At the DFT-PBEsol level, BaSrMg<sub>4</sub>Ag<sub>6</sub> [P6/mmm] (under biaxial strain of +3% in the (10-10) plane) shows a V/N of 23.5 Å³ per atom.
At the PET-OMAD-S (machine-learned potential) level, Ca4BiSeSI [I-4m2] shows a V/N of 28.5 Å³ per atom.
According to DFT-r2SCAN, GaAl<sub>2</sub>BP<sub>4</sub> [Amm2] has a V/N of 18.2 Å³ per atom.
According to vdW-DF-cx, CsMgAgSe<sub>2</sub> [Cmme] has a V/N of 29.2 Å³ per atom.
According to DFT-HSE06, Mn<sub>2</sub>N [P6<sub>3</sub>/mmc] has a V/N of 8.5 Å³ per atom.
At the HSE03 level, BaSrPtGa [R3m] (at 2 GPa) shows a V/N of 33.5 Å³ per atom.
At the DFT-PBEsol level, RaSr<sub>2</sub>Se<sub>3</sub> [P-3m1] (under biaxial strain of +2% in the (11-20) plane) shows a V/N of 33.3 Å³ per atom.
At the DFT (LDA) level, Na<sub>2</sub>MgHgF<sub>6</sub> [R3] (uniaxial strain ε = +1% along [1-100]) shows a V/N of 12.7 Å³ per atom.
At the r2SCAN+rVV10 level, MgZnAl [F-43m] shows a V/N of 19.0 Å³ per atom.
At the DFT-r2SCAN level, MgB<sub>2</sub>GeN<sub>4</sub> [I-42m] (under an applied pressure of 16 GPa) shows a V/N of 8.0 Å³ per atom.
At the DFT-HSE06 level, InAl<sub>3</sub>As<sub>2</sub>Sb<sub>2</sub> [R3m] shows a V/N of 27.5 Å³ per atom.
At the DFT-HSE06 level, HfTiLi [P4/nmm] shows a V/N of 20.4 Å³ per atom.
At the r2SCAN+rVV10 level, rhombohedral Bi (uniaxial strain ε = +3% along [1-100]) shows a V/N of 35.5 Å³ per atom. Experiment gives unstrained Bi (R-3m) a volume of 35.39 Å³/atom (diffraction).
According to DFT (LDA), HgSc4As4Se [R3m] (+3% uniaxial strain along [11-20]) has a V/N of 27.0 Å³ per atom.
At the AM05 level, half-Heusler ZrCoBi (uniaxial strain ε = +2% along [110]) shows a V/N of 19.4 Å³ per atom.
At the DFT-HSE06 level, InGa<sub>3</sub>NAs<sub>3</sub> [Pm] (under biaxial strain of +3% in the (010) plane) shows a V/N of 21.6 Å³ per atom.
At the DFT-r2SCAN level, Li3TaO4 [C2/m] (-3% biaxial strain in the (001) plane) shows a V/N of 8.9 Å³ per atom. Experimentally, unstrained Li3TaO4 (C2/c) has a volume of 9.43 Å³/atom (293 K, diffraction).
At the DFT-HSE06 level, TiMnCoSn [F-43m] (under biaxial strain of -1.5% in the (001) plane) shows a V/N of 13.2 Å³ per atom.
According to GFN1-xTB (tight binding), Al<sub>5</sub>NP<sub>4</sub> [R3m] has a V/N of 19.8 Å³ per atom.
At the SevenNet-0 (machine-learned potential) level, ZrAuRh [I4mm] shows a V/N of 18.0 Å³ per atom.
At the MACE-MPA-0 (machine-learned potential) level, Pt<sub>3</sub>Cd [Pm-3m] shows a V/N of 16.5 Å³ per atom.
At the PET-OMAD-S+D3(BJ) (machine-learned potential) level, MgY2HfO6 [R-3] shows a V/N of 12.1 Å³ per atom.
According to optPBE-vdW, IrNiCu<sub>2</sub> [Pmm2] has a V/N of 12.7 Å³ per atom.
According to DFT-PBEsol, AgCuCdSiSe4 [I-4] has a V/N of 23.4 Å³ per atom.
At the MS0 level, YSn<sub>2</sub>N<sub>3</sub> [I4/mmm] shows a V/N of 14.4 Å³ per atom.
At the GFN1-xTB (tight binding) level, ordered Si<sub>0.25</sub>Ge<sub>0.75</sub> [Cmcm] shows a V/N of 23.7 Å³ per atom.
At the SCAN level, PtSb2 [Fm-3m] shows a V/N of 23.3 Å³ per atom. Experiment gives PtSb2 (Pa-3) a volume of 22.28 Å³/atom (diffraction).
At the DFT (LDA) level, HRhS<sub>2</sub> [Pmn2<sub>1</sub>] shows a V/N of 14.9 Å³ per atom.
At the DFT-HSE06 level, MgSnCu<sub>3</sub>Ag [R3m] shows a V/N of 16.0 Å³ per atom.
At the SCAN+rVV10 level, Sc2SbP [P63/mmc] shows a V/N of 21.7 Å³ per atom.
According to DFT-r2SCAN, B<sub>2</sub>AsSb [R3m] (uniaxial strain ε = -3% along [1-100]) has a V/N of 15.6 Å³ per atom.
At the DFT-PBEsol level, TaZr<sub>2</sub>Si<sub>3</sub>C<sub>6</sub> [P3m1] shows a V/N of 12.8 Å³ per atom.